First-principles data

r²SCAN gives VZn3 (P6_3/mmc) a cell volume per atom of 13.8 A^3/atom. Experiment gives VZn3 (Pm-3m) a volume of 14.24 Å³/atom (diffraction).

r2SCAN+D3(BJ) gives zirconium trisulphide (P2_1/m) (under uniaxial strain of +2% in the [100] direction) a cell volume per atom of 21.1 A^3/atom.

PBEsol+D3(BJ) gives YTeF (P6_3mc) (in the YSeF lattice) a lowest optical-branch frequency at the BZ center (negative for an imaginary mode) of -32.53 cm^-1, a mean high-frequency relative permittivity of 7.437, a mean long-wavelength refractive index of 2.727 and a birefringence n∥ − n⊥ relative to the optic axis of 0.065.

DFT-LDA gives Sc3Co6ZnIn2 (C2/m) a calculated E_gap of 0.00 eV.